crystal  symmetry  system  experiment  functional  remark  calculated band gap [eV]
Ni3Al4  C2/m, #12  (001) slab, d_slab = 4.6 Å  -  DFT-r2SCAN  -  0.0
In6AlBN2P6  Imm2, #44  -  -  DFT-r2SCAN  -  0.0
CeNi2As2  I4/mmm  -  -  DFT-PBE  -  0.0
BaSrO2  R-3m, #166  (11-20) slab, d_slab = 9.6 Å  -  HSE06@PBE  -  2.8
θ-alumina  C2/m, #12  -  band gap = 7.4 eV (θ)  HSE06@PBE  -  6.3
Mg2CdZn3O6  Cm  -  -  HSEsol  -  2.7
InAlS3  P63/mmc, #194  -  -  HSE06@PBE  -  2.3
Hf4CN  Cmmm  (100) surface, 3.8 Å film  -  DFT-PBE  -  0.0
Al3GaN4  -  two-dimensional crystal  -  DFT-PBE  -  2.8
rutile SnO2  P42/mnm  (100) surface, 7.2 Å film  bulk SnO2 (P42/mnm): band gap = 3.6 eV (300 K, optical)  HSE06@PBE  doubtful: the step to a band edge, which was taken from another method's bands, may not hold here  2.8
yttrium oxide (Y2O3)  R-3c, #167  (0001) slab, d_slab = 5.0 Å  bulk Y2O3 (Ia-3): band gap = 5.5 eV  HSE06@PBE  -  3.5
Pt2AgCu3  Amm2, #38  (010) slab, d_slab = 5.5 Å  -  DFT-PBEsol  -  0.0